First-principles data

compound; symmetry; case; method; remark; result; measured
GdCu₂O₄; I4₁/a; -; vdW-DF-cx+U; -; magnetization M 1.12 Bohr magnetons per atom; -
Al₅Ga₃N₄As₄; Cm; -; PET-MAD-S 1.6 (machine-learned potential); -; bulk elastic modulus 90 GPa; -
B₅P₂AsSb₂; P1; 56% unlike-species pairs, P1 ordering; LDA; -; harmonic average of the effective mass of holes over crystal directions 0.284 m_0; -
Rb₃CsAg₂Bi₂; Pm; -; PBEsol; -; V/N 39.3 Å³/atom; -
CaPbTeO₆; P312; lattice parameters set to SrPbTeO₆ values; HSE06; -; theoretical Eg 3.28 eV; -
Co₄Pt₃Mn₂; C2/m; under biaxial strain of -2.4% in the (001) plane; PET-OMat-S (machine-learned potential); -; "E_strained − E_unstrained 7.094 meV/atom; average in-plane stress (tensile positive) -3.994 GPa"; -
MgMoN₂; P6₃mc; -; PET-OMAD-S (machine-learned potential); -; E_f -0.72 eV/atom; -
SnZrS₂Se₂; C2/m; -; HSE06+D3(BJ); -; theoretical lowest direct band-gap energy E_dir 1.137 eV; -
TaRu₇; Fm3̄m; -; r2SCAN; -; "volumetric mass density 13.09 g/cm^3; average nearest-neighbor distance 2.711 angstrom; cell parameter a 7.667 angstrom; ⟨dNN⟩ (Ru site, 12-fold coordination) 2.711 angstrom"; -
Pd₂Te; P6₃/mmc; -; LDA; doubtful: it includes the strain energy of another functional's geometry; E_f -0.15 eV/atom; -
ScNb2Al4; I4/mmm; -; optB88-vdW; -; E_f -0.41 eV/atom; -
W₂Ag₄CuNi; P4/nmm; -; r2SCAN; -; "volumetric mass density 12.62 g/cm^3; average nearest-neighbor distance 2.761 angstrom; cell parameter a 3.905 angstrom; c-axis length 15.90 angstrom; ⟨dNN⟩ (Ag site, 12-fold coordination) 2.778 angstrom"; -
Mo₃S₅Te; P3m1; -; HSE06; -; theoretical Eg 0.00 eV; -
FeCuSi; Cmcm; -; HSEsol; -; magnetization M 0.00 Bohr magnetons per atom; -
MnB4; Immm; +2.4% biaxial strain in the (100) plane, other dimensions held; r2SCAN; -; magnetization M 0.13 Bohr magnetons per atom; -
B₅PN₂Sb₂; I4̄m2; -; SCAN+rVV10; -; E_f 0.35 eV/atom; -
β-SnS; Cmcm; +1.6% uniaxial strain along [010], other dimensions held; HSEsol; -; theoretical Eg 0.51 eV; unstrained SnS (orthorhombic (GeS-type, Pnma)): band gap 1.16 eV (single crystal, 20 K, x-polarised optical absorption)
CoAu₂In₂; P3̄m1; -; PBEsol; -; E_f 0.09 eV/atom; -
Co2SbO6; P-31m; -; r²SCAN-L; -; theoretical Eg 0.00 eV; -
SrHfTeO₆; P312; -; MACE-MPA-0 (machine-learned potential); -; V/N 15.3 Å³/atom; -
Cd2Zn3S4Te; R3m; -; r2SCAN; -; "volumetric mass density 4.795 g/cm^3; average nearest-neighbor distance 2.415 angstrom; cell parameter a 4.016 angstrom; c-axis length 50.35 angstrom; mean first-shell distance at the Cd site 2.609 angstrom"; -
VOBr3; Aem2; -; rev-vdW-DF2; -; "average nearest-neighbor distance 2.011 angstrom; cell parameter a 8.294 angstrom; b lattice parameter 11.34 angstrom; c-axis length 6.581 angstrom; mean first-shell distance at the Br site 2.294 angstrom"; -
PbAu₂SiSe₄; I222; -; HSE06; -; CBM effective mass 0.50 m_0; -
VSn₃S₇Se; P3m1; under biaxial strain of -2% in the (0001) plane; rVV10; -; "D(E) averaged from about 0.4 eV below to about 0.4 eV above EF 0.298 states/eV per atom; degree of spin polarisation around EF 68.45 %; largest local spin magnetic moment μ_spin 1.124 Bohr magnetons; E_strained − E_unstrained 6.762 meV/atom; average in-plane stress (tensile positive) -2.517 GPa"; -